Computed values

Q: What does G0W0+BSE give for Ge₃H₁₂AlN [No. 160]?
A: The binding energy of the first direct exciton is 0.951 eV, the lowest dipole-allowed exciton energy is 6.223 eV and the n at 589 nm including e–h interaction is 1.785.

Q: What does LAK give for RbRuF₆ [No. 166]?
A: The calculated bandgap is 2.27 eV.

Task: estimate the GGA-PBEsol result for Au2CdGeTe4 [Fmm2].
Answer: DOS within ~0.4 eV of EF 0.212 states/eV per atom

Task: estimate the HSE result for Ru4Au5 [I4/mmm].
Answer: calculated bandgap 0.00 eV

Q: What does r²SCAN give for Sr2AuSb [Fm-3m]?
A: The calculated Eg (direct) is 1.051 eV.

Task: estimate the r²SCAN result for PdSn4 [Ccce] (+3% biaxial strain in the (001) plane).
Answer: lattice parameter along the a axis 6.677 Å, unit-cell parameter b 12.02 Å, unit cell dimension c 6.176 Å, mass density 7.791 g/cm³, avg. NN distance rNN 2.817 Å and smallest first-neighbour distance of tin 2.817 Å
In experiments on PdSn4 (Ccce), a = 6.441 Å (298 K, Bond X-ray diffractometry, on the paper's own axes).

Task: estimate the RS-DDH result for CsAgCdSe₂ [No. 119].
Answer: calculated Eg (direct) 1.820 eV and 50th-percentile optical transition energy 6.259 eV

Task: estimate the r²SCAN result for TaTi3C2Ge2 [Pmm2] (-0.8% uniaxial strain along [001]) (remark: doubtful: the average over energy may be far from the value at the Fermi level itself, and can even change the other way).
Answer: DOS within ~0.2 eV of EF 0.533 states/eV per atom

Task: estimate the GGA-PBEsol result for CuMnO2 [R-3m].
Answer: formation energy -1.21 eV/atom

Q: What does LAK give for In₂AlPAs₂ [No. 6]?
A: The calculated Eg (direct) is 1.381 eV.

Q: What does HSE give for CoPtRh3Al3 [P4mm] (remark: without LO-TO splitting)?
A: The highest-frequency Γ mode without LO–TO splitting is 431 cm-1.

Q: What does PET-OMAD-S (machine-learned potential) give for K2SrPbI6 [Fm-3m] (remark: without LO-TO splitting)?
A: The highest-frequency Γ mode without LO–TO splitting is 135 cm-1.

Task: estimate the r²SCAN result for Ta₃NbO₆ [No. 2] (+2.4% uniaxial deformation along [100], cell otherwise fixed) (remark: doubtful).
Answer: me* 1.92 m0

Task: estimate the MS2 result for CaIn₂GeCl₆ [No. 146].
Answer: me* 0.90 m0

Q: What does rSCAN give for Ta₂B [No. 140] (under biaxial strain of +4.5% in the (001) plane, other dimensions fixed)?
A: The calculated bandgap is 0.00 eV.
As measured, unstrained Ta2B (C16 (Al2Cu type), I4/mcm) has a band gap of 0 eV (a metal, no gap).

Task: estimate the SevenNet-l3i5 (machine-learned potential) result for Hf₃TiO₈ [No. 115].
Answer: volume per atom 11.0 Å^3/atom